Simulation summary

[rev-vdW-DF2] ordered GeS0.5Se0.5 (Pmn21), (010)-plane biaxial strain: +0.8%: calculated lowest direct bandgap = 1.106 eV; vs expt.: unstrained GeS0.5Se0.5 (alloy, Pnma): smallest direct gap = 1.38 eV (polarised absorption and photoreflectance)